Computed values

With HSE, we obtain for YUO4 in P4/mmm a largest on-site spin moment of 0.978 μ_B.
Calculations on hexagonal CsErS2 in P6_3/mmc with HISS (remark: not the ground state) yield a largest on-site spin moment of 2.830 μ_B.
With GGA-PBEsol, we obtain for monoclinic HfVO4 in C2/m ((001) plane strained biaxially by +2.4%) a largest on-site spin moment of 0.976 μ_B, a strain energy of 13.38 meV/atom and a mean biaxial stress (tension positive) of 6.971 GPa.
Calculations on monoclinic GdI3O9 in P2_1/c with PBEsol+SOC yield a largest on-site spin moment of 6.749 μ_B and a maximum absolute m_orb over all atomic sites of 0.015 μ_B.
Calculations on orthorhombic Mg2TiPN4 in Fmm2 with GGA-PBEsol yield a largest on-site spin moment of 0.388 μ_B.
With GGA-PBEsol, we obtain for monoclinic MgCrF5 in C2/c (90° spiral magnetic order) a largest on-site spin moment of 2.780 μ_B and a ΔE relative to the FM-initialised state of 2.748 meV per Cr atom.
With HSE, we obtain for rhombohedral MnGe3S2Te2 in R-3m a largest on-site spin moment of 4.532 μ_B.
Calculations on cubic CrAl in Fd-3m ((110) plane strained biaxially by +1.5%) with rMS-RPBEl yield a largest on-site spin moment of 2.773 μ_B, a strain energy of 4.456 meV/atom and a mean biaxial stress (tension positive) of 3.351 GPa.
Calculations on an isolated sheet of copper(II) chloride with HSE03 yield a largest on-site spin moment of 0.619 μ_B.
Calculations on tetragonal uranium nitride chloride in P4/nmm (+1% [001] uniaxial strain) with HSE yield a largest on-site spin moment of 1.574 μ_B.
With vdW-DF2, we obtain for orthorhombic NdNi4Cu in Cmmm ((001) plane strained biaxially by +1.5%) a largest on-site spin moment of 2.954 μ_B.
Calculations on rhombohedral Ca2OsBiO6 in R-3 ((0001) plane strained biaxially by -1%) with HSE yield a largest on-site spin moment of 2.246 μ_B, a median optical transition energy of 6.792 eV, a strain energy of 2.782 meV/atom and a mean biaxial stress (tension positive) of -2.994 GPa.
With LAK, we obtain for rhombohedral TlAgMnSnI6 in R3 a largest on-site spin moment of 4.478 μ_B.
Calculations on tetragonal GdAgS2 in I4_1md with PBEsol+SOC yield a largest on-site spin moment of 6.703 μ_B and a maximum absolute m_orb over all atomic sites of 0.040 μ_B.
Experimentally, LaVO3 (phase not stated) has an ordered moment of 1.3 μB (for V, C-type antiferromagnetic phase, approximate). Calculations on orthorhombic lanthanum vanadite in Imma with HSE12 yield a largest on-site spin moment of 1.608 μ_B.
With LDA, we obtain for orthorhombic NiTiSb2O8 in Cmmm a largest on-site spin moment of 1.525 μ_B.
With HSE, we obtain for trigonal manganese(II) perrhenate in P-3m1 ((0001) plane strained biaxially by +1.5%) (remark: not the ground state) a largest on-site spin moment of 4.379 μ_B.
Calculations on monoclinic RbVS2O8 in C2/m with HSE yield a largest on-site spin moment of 1.866 μ_B.
With HSE, we obtain for Ti2Si2O7 in C2/m (+2.25% uniaxial strain along [010], other dimensions held) (remark: doubtful: the run may have ended in a false, metastable or unconverged electronic or spin state) a largest on-site spin moment of 0.878 μ_B.
When Ca2CrSbO6 (P21/c) is measured, the ordered moment is 2.564 μB (for Cr, 2 K, neutron powder diffraction). Calculations on monoclinic Ca2CrSbO6 in C2/m with HSE yield a largest on-site spin moment of 2.837 μ_B.
With PBEsol+SOC, we obtain for rutile VO2 in P42/mnm (spins up-up-down-down) a largest on-site spin moment of 0.693 μ_B, a maximum absolute m_orb over all atomic sites of 0.018 μ_B and an energy relative to the ferromagnetically initialized solution of 46.05 meV per V atom.
With HSE, we obtain for trigonal Cs2CuNiCl6 in P-3m1 a largest on-site spin moment of 1.651 μ_B.
With HSE, we obtain for TiMoNbO6 in P-31c (remark: not the ground state) a largest on-site spin moment of 2.476 μ_B.
Calculations on rhombohedral CdFeC2O6 in R-3 with r2SCAN+rVV10 yield a largest on-site spin moment of 3.589 μ_B.